formula	symmetry	system	method	result	observed
Cu2Au	No. 227	-	DFT-PBEsol	incompressibility 165 GPa	-
fcc Ir	No. 225	+5.4% shear deformation between [001] and [110]	DFT-PBEsol	N(E) within ~0.2 eV of E_F 0.912 states/eV per atom; ⟨v_F⟩ 7.814 10⁵ m/s; unscreened plasma energy averaged over polarisation directions 10.77 eV; product of resistivity and electron mean free path, averaged over directions 3.648 10⁻¹⁶ Ω m²; strain-induced change in total energy 37.46 meV atom⁻¹; τ_shear 15.77 GPa	Ir (Fm-3m): product of resistivity and mean free path = 3.8 10⁻¹⁶ Ω m² (film, 295 K, by Fuchs' model, Fuchs-Sondheimer fit of resistivity against thickness)